DFT results

1. AlGaIn₆N₈ (space group Cm, No. 8): vdW-DF2 computed widest gap near the Fermi level 0.264 eV, computed gap between filled and empty levels 0.264 eV
2. Ag₂AlAsS₄ (space group P1, No. 1): DSH computed widest gap near the Fermi level 2.053 eV, computed gap between filled and empty levels 2.053 eV
3. trigonal CdHg₃Zn₂S₆ (cadmium mercury zinc sulfide) (space group P3m1), B-on-Zn substitution (site 2 of 2), substitution level 1/6: r2SCAN computed widest gap near the Fermi level 0.453 eV, computed gap between filled and empty levels 0.000 eV
4. Mg2Cd4Se5Te (space group P1), P substituting for Se (site 5 of 5), 1 in 20: HSE06 computed widest gap near the Fermi level 1.679 eV, computed gap between filled and empty levels 0.000 eV
5. In2Si2O7 (space group C2/m): DD-RSH-CAM computed widest gap near the Fermi level 6.630 eV, computed gap between filled and empty levels 6.630 eV
6. Al₃InP₂Sb₂ (space group Cmm2, No. 35): LDA computed widest gap near the Fermi level 0.470 eV, computed gap between filled and empty levels 0.470 eV
7. skutterudite iridium triarsenide: TASK computed widest gap near the Fermi level 0.524 eV, computed gap between filled and empty levels 0.524 eV
8. barium metatitanate (space group C222₁, No. 20), Ni-on-Ti substitution (NiTi) (site 1 of 2), 1 out of 6: PBEsol computed widest gap near the Fermi level 1.013 eV, computed gap between filled and empty levels 1.013 eV [measured: undoped BaTiO3 (P4mm): band gap = 3.2 eV]
9. C₂N₄Si (space group Pn3̄m, No. 224), Sn-on-Si substitution (SnSi), 12.5% Sn doping: HSE06 (remark: doubtful: the cell isn't fully relaxed) computed widest gap near the Fermi level 4.726 eV, computed gap between filled and empty levels 4.726 eV
10. Y3RuO6 (space group R-3), neutral Cu interstitial, 40-atom cell: r2SCAN computed widest gap near the Fermi level 1.243 eV, computed gap between filled and empty levels 0.000 eV
11. AlBiO₃ (space group P4mm, No. 99), Ti-on-Al substitution (TiAl), 1 out of 8: LDA (remark: doubtful: the moment doesn't fit the electron count, so bands are partly filled on this k-mesh) computed widest gap near the Fermi level 1.639 eV, computed gap between filled and empty levels 0.000 eV
12. disilver dichromate (space group C2/m, No. 12): HSE06 computed widest gap near the Fermi level 1.987 eV, computed gap between filled and empty levels 1.987 eV
13. AlLuMgO₄ (space group R3m, No. 160), neutral vacancy on the O sublattice (VO) (next to 1 Al), supercell size: 28 atoms: PBEsol (remark: doubtful) computed widest gap near the Fermi level 1.837 eV
14. LiLuTe2 (space group P-3m1): HISS computed widest gap near the Fermi level 2.043 eV, computed gap between filled and empty levels 2.043 eV
15. Ba₃O₉PbTi₂ (space group P3̄m1, No. 164), neutral Pb interstitial (Pbᵢ), supercell size: 30 atoms: DD-PBE0 computed widest gap near the Fermi level 3.257 eV, computed gap between filled and empty levels 3.257 eV
16. Cd2Zn2S3Se (space group Amm2): HISS computed widest gap near the Fermi level 2.515 eV, computed gap between filled and empty levels 2.515 eV
17. Br₃KTl₂ (space group C2/m, No. 12), Te-on-Br substitution (TeBr) (site 2 of 2), 1 out of 15: LDA computed widest gap near the Fermi level 1.996 eV, computed gap between filled and empty levels 0.152 eV
18. InGa7AsP7 (space group Pm), far pair: PBEsol computed widest gap near the Fermi level 1.183 eV, computed gap between filled and empty levels 1.183 eV
19. Hf₃S₇SeZr (space group Pm, No. 6): r2SCAN+rVV10 computed widest gap near the Fermi level 1.112 eV, computed gap between filled and empty levels 1.112 eV
20. Pb₅S₃Se₃Sn (space group P3m1, No. 156), N-on-S substitution (NS) (site 1 of 3), 1 out of 9: HSE06 computed widest gap near the Fermi level 0.573 eV, computed gap between filled and empty levels 0.000 eV
21. SnSi9 (space group I-4), Ga substituting for Sn, 1 in 4: SCAN computed widest gap near the Fermi level 0.806 eV, computed gap between filled and empty levels 0.000 eV
22. Ga₂In₂SSe₃ (space group P3m1, No. 156), Cl-on-Se substitution (ClSe) (site 4 of 6), 4.17% Cl doping: HSE06+D3(BJ) computed widest gap near the Fermi level 0.891 eV, computed gap between filled and empty levels 0.000 eV
23. andalusite (Al₂O₅Si), Cr-on-Si substitution (CrSi), 1 out of 4: TPSSh computed widest gap near the Fermi level 3.287 eV, computed gap between filled and empty levels 3.287 eV, net spin moment of the cell 2 μB, largest spin moment on one atom 1.867 μB [measured: undoped Al2O5Si (andalusite, Pnnm): band gap = 9.2 eV (300 K, normal-incidence specular reflectance)]
24. t-hafnium(IV) oxide: PBEsol computed widest gap near the Fermi level 4.569 eV, computed gap between filled and empty levels 4.569 eV [measured: HfO2 (phase not stated): band gap = 5.68 eV]
25. 2H-CuO₂Y (space group P6₃/mmc, No. 194), Ir-on-Cu substitution (IrCu), 12.5% Ir doping: HISS computed widest gap near the Fermi level 3.119 eV, computed gap between filled and empty levels 3.119 eV, net spin moment of the cell 2 μB [measured: undoped CuO2Y (phase not stated): optical gap = 3.5 eV]
26. Ga2Al3N2P3 (space group P1): HISS computed widest gap near the Fermi level 1.097 eV, computed gap between filled and empty levels 1.097 eV
27. cadmium monosulfide (space group R3m, No. 160), neutral O interstitial defect (Oᵢ), supercell size: 40 atoms: HSE06 computed widest gap near the Fermi level 1.626 eV, computed gap between filled and empty levels 1.626 eV [measured: undoped CdS (P63mc): band gap = 2.42 eV (bulk)]
28. Ca₂LaNbO₆ (space group R3, No. 146), Ta-on-Nb substitution (TaNb), 1 out of 4: DD-r2SCANH computed widest gap near the Fermi level 6.394 eV, computed gap between filled and empty levels 6.394 eV
29. AsCaPSrZn (space group Cmc2₁, No. 36), In-on-Zn substitution (InZn), 1 out of 6: HSE06 computed widest gap near the Fermi level 1.245 eV, computed gap between filled and empty levels 0.000 eV
30. ordered Cd₀.₇₅Zn₀.₂₅Te (space group Pm, No. 6): HSE06 computed widest gap near the Fermi level 1.600 eV, computed gap between filled and empty levels 1.600 eV
31. KNa₂O₃PS (space group Cm, No. 8), Sb-on-S substitution (SbS), 1 out of 4: HSE06 computed widest gap near the Fermi level 2.314 eV, computed gap between filled and empty levels 1.159 eV, net spin moment of the cell 1 μB, largest spin moment on one atom 0.295 μB
32. Zn2PBr (space group P-4m2), neutral P-on-Zn antisite, 32-atom cell: HSE06 computed widest gap near the Fermi level 1.256 eV, computed gap between filled and empty levels 1.256 eV, net spin moment of the cell 1 μB, largest spin moment on one atom 0.379 μB